Simulation summary

In the lab, BP (F-43m) shows a volume of 11.68 Å³/atom (diffraction).
Q: What does rSCAN give for c-boron phosphide?
A: The average volume per atom is 12 Å³/atom.

Q: What does PBEsol+D3 give for KTlO2 (P-3m1)?
A: The average volume per atom is 16 Å³/atom.

Measurements on WO3 (P6/mmm) find a volume of 14.99 Å³/atom (diffraction).
Task: estimate the SOGGA result for h-tungsten(VI) oxide (P6/mmm).
Answer: average volume per atom 15 Å³/atom

Q: What does TM give for NaBC (P63/mmc)?
A: The average volume per atom is 9 Å³/atom.

Task: estimate the PBEsol result for AgBC4N4 (silver tetracyanoborate) (P-43m) (+2.25% uniaxial strain along [111]).
Answer: average volume per atom 18 Å³/atom

Task: estimate the PBEsol result for Ca2SrBr6 (P-62m).
Answer: average volume per atom 27 Å³/atom

Q: What does r²SCAN+SOC give for Mo4Pt (R-3m)?
A: The average volume per atom is 16 Å³/atom.

Task: estimate the PET-OMat-S (machine-learned potential) result for CaMn2P2 (P21/m).
Answer: average volume per atom 16 Å³/atom

Q: What does MACE-MPA-0 (machine-learned potential) give for Sr2NiAgSi6 (Amm2)?
A: The average volume per atom is 19 Å³/atom.

Q: What does PBEsol give for Mg3ZnO4 (Pmm2) (at 12 GPa)?
A: The average volume per atom is 10 Å³/atom.

Q: What does r2SCAN give for Li2BaO2 (P-3m1)?
A: The average volume per atom is 14 Å³/atom.

Q: What does PBEsol give for TaNbMo8 (Cmmm)?
A: The average volume per atom is 16 Å³/atom.

In experiments on unstrained Au (Fm-3m), the volume is 16.96 Å³/atom (diffraction).
Q: What does vdW-DF3-opt2 give for Au (Fm-3m) (+1% uniaxial strain along [110])?
A: The average volume per atom is 18 Å³/atom.

Measurements on CsNaS (P4/nmm) find a volume of 30.43 Å³/atom (diffraction).
Q: What does LDA give for CsNaS (P63/mmc)?
A: The average volume per atom is 30 Å³/atom.

Task: estimate the r²SCAN+rVV10 result for BaSr3Cu2O4Se2 (I4mm).
Answer: average volume per atom 18 Å³/atom

Task: estimate the HSE06 result for HfTi2GaB (P4/mmm).
Answer: average volume per atom 16 Å³/atom